Calculated properties

As measured, unstrained AgCl (rock salt (B1), Fm-3m) has a static permittivity of 12.3 (at 1 MHz). zincblende AgCl (ε_[110] = +1%, uniaxial) was studied in GGA-PBE (remark: doubtful), where its static relative permittivity equals 7.5.
When TiO2 (tetragonal) at ambient pressure is measured, the static permittivity is 100 (at 1 MHz). Within GGA-PBE, fluorite TiO<sub>2</sub> (space group #225) (under an applied pressure of 6 GPa) is found to have a static relative permittivity of 1340.4.
Within GGA-PBEsol, tetragonal γ-LiAlO<sub>2</sub> is found to have a static relative permittivity of 6.1.
Within PBE+D3(BJ), ordered AlSe<sub>0.5</sub>S<sub>0.5</sub> (space group #187) is found to have a static relative permittivity of 8.3.
Within GGA-PBEsol, InAlN2 (space group R-3m) (+1% biaxial strain in the (0001) plane, other dimensions held) is found to have a static relative permittivity of 31.9.
In experiments on unstrained KNbO3 (perovskite, Amm2), the static permittivity is 700 (298 K). rhombohedral KNbO3 (space group R3m) (+1% uniaxial strain along [11-20]) was studied in GGA-PBE (remark: doubtful), where its static relative permittivity equals 43.3.
MgScAlO4 (space group R3m) (+1.5% biaxial strain in the (0001) plane) was studied in GGA-PBE, where its static relative permittivity equals 14.6.
Within r²SCAN, In2GaAlP4 (space group Cm) is found to have a static relative permittivity of 11.6.
Within GGA-PBE, ordered Sc<sub>0.5</sub>Ga<sub>0.5</sub>N (space group #156) (under biaxial strain of -2% in the (11-20) plane) is found to have a static relative permittivity of 13.2.
Experiment gives unstrained SiC (4H, P63mc) a static permittivity of 9.7 (300 K). 4H-SiC (ε_[0001] = -0.5%, uniaxial) was studied in GGA-PBEsol, where its static relative permittivity equals 10.6.
Experiment gives unstrained HfSiO4 (I41/amd) a static permittivity of 9.71 (powder, LCR meter at 1 MHz). Within GGA-PBE, HfSiO4 (space group F-43m) (-0.8% biaxial strain in the (001) plane) is found to have a static relative permittivity of 3.9.
Measurements on unstrained ZnS (phase not stated) find a static permittivity of 8.4 (low frequency). wurtzite ZnS (space group P63mc) (-0.75% biaxial strain in the (10-10) plane) was studied in GGA-PBEsol, where its static relative permittivity equals 8.8.
CaSrNF (space group #160) ((0001) plane strained biaxially by +1%, remaining dimensions unchanged) was studied in GGA-PBEsol, where its static relative permittivity equals 23.2.
Within GGA-PBEsol, Mg<sub>2</sub>Zn<sub>2</sub>SSe<sub>3</sub> (space group #156) (under biaxial strain of -1% in the (0001) plane) is found to have a static relative permittivity of 8.4.
ordered LiCl<sub>0.5</sub>Br<sub>0.5</sub> (space group #156) (under biaxial strain of -1% in the (0001) plane) was studied in GGA-PBEsol, where its static relative permittivity equals 4.7.
Measurements on unstrained CuI (F-43m) find a static permittivity of 6.5 (experimental value quoted from Hanson et al.). Within GGA-PBE, wurtzite CuI (space group P63mc) (+1% uniaxial strain along [0001]) (remark: doubtful) is found to have a static relative permittivity of 7.7.
Hf3ZrO8 (space group P-4m2) was studied in GGA-PBEsol (remark: doubtful), where its static relative permittivity equals 60.2.
Cu<sub>2</sub>GaAlO<sub>4</sub> (space group #164) was studied in GGA-PBEsol, where its static relative permittivity equals 10.0.
As measured, Hf0.5Zr0.5O2 (ferroelectric orthorhombic, Pca21) has a static permittivity of 40 (film, 10 nm, C-V measurement). ordered Hf<sub>0.5</sub>Zr<sub>0.5</sub>O<sub>2</sub> (space group #115) (under biaxial strain of -1% in the (001) plane) was studied in GGA-PBEsol, where its static relative permittivity equals 42.8.
As measured, HfO2 (phase not stated) at ambient pressure has a static permittivity of 25 (bulk value). cotunnite HfO<sub>2</sub> (space group #62) (under an applied pressure of 3 GPa) was studied in GGA-PBE, where its static relative permittivity equals 26.9.
half-Heusler TaFeSb was studied in GGA-PBEsol, where its static relative permittivity equals 35.6.
When LiH (Fm-3m) is measured, the static permittivity is 13.2 (298 K, 6Li isotope). Within GGA-PBEsol, LiH (space group #225) is found to have a static relative permittivity of 14.2.
Within GGA-PBEsol, MgGeN2 (space group R-3m) is found to have a static relative permittivity of 21.9.
Within GGA-PBEsol, NaBiO3 (space group R3c) (started as R3c) (remark: doubtful) is found to have a static relative permittivity of 18.5.